At the r2SCAN+rVV10 level, Na₃PaTe₄ (space group Cmmm, #65) shows a volume of 31.5 Å³ per atom.
At the r²SCAN level, BO₃Sc (space group Cmc2₁, #36) shows a volume of 11.5 Å³ per atom. When BO3Sc (R-3c) is measured, the volume is 9.93 Å³/atom (diffraction).
According to r2SCAN+rVV10, B₂BeLi (space group Cmcm, #63) has a volume of 8.1 Å³ per atom.
According to r2SCAN+rVV10, Pt2OCl2 (space group I41/amd) has a volume of 20.3 Å³ per atom.
At the vdW-DF-cx level, CuGaI₄ (space group Pban, #50) shows a volume of 34.2 Å³ per atom. Measurements on CuGaI4 (I-4) find a volume of 35.91 Å³/atom (diffraction).
At the r²SCAN level, LuAlB4 (space group Cmmm) shows a volume of 9.8 Å³ per atom. In experiments on it, the volume is 9.88 Å³/atom (298 K, diffraction).
According to r²SCAN, Ac₂CuRbSe₃Te (space group Cc, #9) has a volume of 30.4 Å³ per atom.
At the r²SCAN level, In₂LiMg (space group P4/mmm, #123) shows a volume of 21.4 Å³ per atom.